LDA predicts that VN2S6 [R3] (remark: doubtful: this method may have relaxed the cell to another structure than the given one) has an atomic volume of 15.2 Å³/atom.

MACE-MPA-0 (machine-learned potential) gives cubic Si₄C₃Ge [P4̄3m] (+1.5% biaxial strain in the (001) plane) an atomic volume of 13.0 Å³/atom.

r²SCAN predicts that rhombohedral PbZrO₃ (lead zirconate) [R3̄] has an atomic volume of 17.5 Å³/atom. In the lab, PbZrO3 (Pbam) shows a volume of 14.27 Å³/atom (100 K, diffraction).

rev-vdW-DF2 predicts that monoclinic Ti₂WMoSi₂Ge₆ [C2] has an atomic volume of 15.3 Å³/atom.

r2SCAN+SOC gives TaSn2 [I4/mcm] an atomic volume of 22.3 Å³/atom. Measurements on TaSn2 (Fddd) find a volume of 22.04 Å³/atom (diffraction).

HSE predicts that tetragonal InAg₃Zr₄ [P4/mmm] has an atomic volume of 20.3 Å³/atom.

vdW-DF3-opt1 gives tetragonal AlCoIrSc [I4̄m2] an atomic volume of 13.9 Å³/atom.

r²SCAN gives tetragonal Zn₂Au₄YLa₅ [I4mm] an atomic volume of 26.1 Å³/atom.

GGA-PBEsol gives tetragonal SnPb₃S₄ [P4/mmm] an atomic volume of 25.2 Å³/atom.

MACE-MPA-0 (machine-learned potential) gives monoclinic GaSbO₄ (gallium antimonate) [P2/c] an atomic volume of 11.0 Å³/atom.

GGA-PBEsol predicts that monoclinic AuAg₂K₃F₆ [C2/m] has an atomic volume of 21.2 Å³/atom.

optB88-vdW gives Ta3TiMo2 [P4/mmm] an atomic volume of 17.0 Å³/atom.

r2SCAN+D3(BJ)-ATM gives monoclinic GaInAlBAs₄ [Pm] (at 6 GPa) an atomic volume of 20.0 Å³/atom.

LDA gives orthorhombic SrBa₂O₃ [Cmcm] an atomic volume of 18.3 Å³/atom.

SevenNet-0 (machine-learned potential) gives Sc4Se4TeS [C2/m] an atomic volume of 25.4 Å³/atom.

GGA-PBEsol gives rhombohedral SnPbPt₂Zr₂ [R3m] an atomic volume of 21.6 Å³/atom.